First-principles data

Crystal, Symmetry, System, Method, Remark, Result, observed
Ca₂HfS₆Zr, R3, "substitutional Se on the S site (site 2 of 2), substituted fraction x = 1/18", PBE0@PBE, -, theoretical widest gap near the Fermi level 3.273 eV; theoretical gap between filled and empty levels 3.273 eV, -
NbSi₂, P3₁12, -, optB88-vdW, -, density of states within about 0.4 eV of the Fermi level 0.316 states/eV per atom, -
GeNiPtSi, Pmn2₁, "(100)-oriented surface, t_film = 7.1 Å", DFT (PBE), doubtful: it includes the strain energy of another functional's geometry, surface energy 1.42 J/m2, -
Si2CGe, R3m, "(11-20) surface, 10.1 Å film", DFT (PBEsol), -, work function 4.49 eV, -
HfZrO4, Pc, "N substituting for O (site 2 of 4), 6.25% N", HSE06@PBE, -, theoretical widest gap near the Fermi level 3.259 eV; theoretical gap between filled and empty levels 1.931 eV; net spin moment of the cell 1 μB; largest spin moment on one atom 0.234 μB, -
spinel CdLu₂S₄, -, "neutral Lu vacancy, simulation box of 28 atoms", r2SCAN meta-GGA, -, mean outward shift of the defect site's first shell of neighbours 0.114 Å; largest shift of a host atom 0.223 Å, -
MoNbS₈W₂, Pmm2, "substitutional As on the S site (next to 2 Mo and 1 W), substituted fraction x = 1/32", r2SCAN meta-GGA, doubtful: it includes the strain energy of another functional's geometry, substitution energy 1.97 eV, -
MoSi₄W, Cmme, -, DFT (PBE), -, formation energy -0.41 eV/atom, -
C₂MnNb, P6₃/mmc, -, DFT (PBEsol), -, lattice constant a 2.819 Å; lattice constant c 11.00 Å; density 7.540 g/cm³; mean distance to the nearest neighbour 2.071 Å; shortest distance between two atoms 2.005 Å, -
C₂SiSn, P3m1, "neutral Sn antisite on the Si site (site 3 of 3), 36-atom cell, chemical potentials of the pure elements", DFT-LDA, doubtful: it includes the strain energy of another functional's geometry, formation energy 1.57 eV, -
AlGa₅N₃P₃, P3m1, "neutral Ga vacancy (site 3 of 5), simulation box of 48 atoms", r2SCAN0, -, theoretical gap between filled and empty levels 0.000 eV; net spin moment of the cell 1 μB; largest spin moment on one atom 0.223 μB, -
GeIrNiSi, Pmm2, -, r2SCAN meta-GGA, doubtful: the cell and its end members may not have kept one structure, energy of mixing from Ni2GeSi and Ir2GeSi in the Pmm2 structure -34.73 meV/atom, -
AlAsGaSb, Cm, -, DFT (PBE), -, formation energy -0.26 eV/atom, -
HfTiN2, Pmmn, "(001) surface, 15.8 Å film", DFT (PBE), -, surface energy 2.30 J/m2, -
wurtzite CdSe, P63mc, -, PET-MAD-S 1.6+D3(BJ) (machine-learned potential), -, volume 28.3 Å³/atom, volume 28.05 Å³/atom (diffraction)
Al₂GaIn₂N₅, R3m, "neutral In antisite on the Al site (site 1 of 2), 30-atom cell, chemical potentials of the pure elements", SevenNet-0+D3(BJ) (machine-learned potential), -, formation energy 2.65 eV, -
MgSiN2, R3m, "(11-20) surface, 6.2 Å film", DFT (PBE), -, mean distance to the nearest neighbour 1.767 Å; distance between the film's outermost nuclei 5.187 Å; shortest distance between two atoms 1.635 Å, -
BaO₆SnSrTi, Pmmm, -, r2SCAN meta-GGA, -, volume 13.1 Å³/atom, -
HfSe₄Sn, C2/m, "2D form, number of layers: 1", PBE+D3(BJ), -, cleavage energy 0.37 J/m2, -
C₂SiV, P3m1, "substitutional P on the C site (next to 1 Si and 3 V), 25% P-doped", DFT (PBE), -, density of states within about 0.4 eV of the Fermi level 0.610 states/eV per atom; spin polarisation near the Fermi level 9.80 %; net spin moment of the cell 0.869 μB; largest spin moment on one atom 0.459 μB, -
O₄TiV, P-42₁m, "neutral vanadium vacancy, simulation box of 24 atoms", DFT (PBEsol), doubtful, density of states within about 0.4 eV of the Fermi level 0.198 states/eV per atom, -
GeO₄Si, P2₁, "neutral Ge vacancy, simulation box of 24 atoms", DFT (PBEsol), -, mean outward shift of the defect site's first shell of neighbours -0.356 Å; largest shift of a host atom 0.915 Å, -
SbScSnTe₄, R3m, -, LAK, doubtful: it includes the strain energy of another functional's geometry, formation energy -0.48 eV/atom, -
LuRuS₂, R-3m, -, DFT (PBE), -, density of states within about 0.2 eV of the Fermi level 0.744 states/eV per atom; mean Fermi velocity 3.945 10⁵ m/s, -